Calculated properties

Crystal; Symmetry; System; Theory; Remark; Result; experimental value
SnTiS2Se2; C2/m, #12; free-standing 2D crystal, 1 layer; optB88-vdW; -; density of states within about 0.2 eV of the Fermi level 0.223 states/eV per atom; -
orthorhombic PtSi; Pnma, #62; (100) surface, 5.7 Å film; DFT (PBE); -; density of states within about 0.2 eV of the Fermi level 0.569 states/eV per atom; -
L12 Co3Ta; -; -; DFT-LDA; -; "density of states within about 0.2 eV of the Fermi level 1.037 states/eV per atom; mean Fermi velocity 2.526 10⁵ m/s"; -
Mo2TaTi; Imm2, #44; (010) surface, 4.4 Å film; DFT (PBEsol); -; density of states within about 0.2 eV of the Fermi level 1.361 states/eV per atom; -
MoGeSi; I4mm, #107; (110) surface, 11.5 Å film; DFT (PBE); -; density of states within about 0.2 eV of the Fermi level 0.532 states/eV per atom; -
Al3Rh; P4/mmm, #123; (110) surface, 10.1 Å film; DFT (PBE); -; density of states within about 0.2 eV of the Fermi level 0.606 states/eV per atom; -
Mo4W; Fmmm, #69; (010) surface, 6.7 Å film; DFT (PBEsol); -; density of states within about 0.2 eV of the Fermi level 0.957 states/eV per atom; -
Ti2CN; R-3m, #166; (11-20) surface, 6.0 Å film; DFT-LDA; doubtful: the k-mesh, or the interpolation on it, may be too coarse; density of states within about 0.2 eV of the Fermi level 0.493 states/eV per atom; -
NbTiO4; I-4m2, #119; (100) surface, 5.9 Å film; DFT (PBEsol); -; "density of states within about 0.2 eV of the Fermi level 0.377 states/eV per atom; spin polarisation near the Fermi level 8.97 %; largest spin moment on one atom 0.071 μB"; -
PbAu2Ca2; P4/mbm, #127; (100) surface, 11.9 Å film; r2SCAN meta-GGA; doubtful; density of states within about 0.2 eV of the Fermi level 0.465 states/eV per atom; -
L10 NiPt; P4/mmm; -; DFT (PBE); -; "density of states within about 0.2 eV of the Fermi level 1.468 states/eV per atom; spin polarisation near the Fermi level -52.77 %; largest spin moment on one atom 0.705 μB"; Ni0.5Pt0.5 (alloy, Fm-3m): ordered moment = 0.28 μB (for Ni, magnetic diffuse neutron scattering)
L12 AuCu3; Pm-3m; -; SCAN; -; density of states within about 0.2 eV of the Fermi level 0.267 states/eV per atom; -
NiLaBN; P4/nmm, #129; -; r2SCAN meta-GGA; -; density of states within about 0.2 eV of the Fermi level 0.434 states/eV per atom; -
Ti2AgCu; P4mm; -; DFT (PBEsol); -; "density of states within about 0.2 eV of the Fermi level 0.579 states/eV per atom; mean Fermi velocity 3.740 10⁵ m/s; shear modulus (Hill average) 61.87 GPa; Young's modulus (Hill average) 161.7 GPa; elastic constant C11 187.1 GPa; elastic constant C12 111.0 GPa"; -
NbTa2C3; I4/mmm, #139; (001) surface, 20.2 Å film; DFT (PBEsol); -; density of states within about 0.2 eV of the Fermi level 0.304 states/eV per atom; -
L12 LaPd3; Pm-3m; (111) surface, 4.8 Å film; optB88-vdW; -; density of states within about 0.2 eV of the Fermi level 0.360 states/eV per atom; -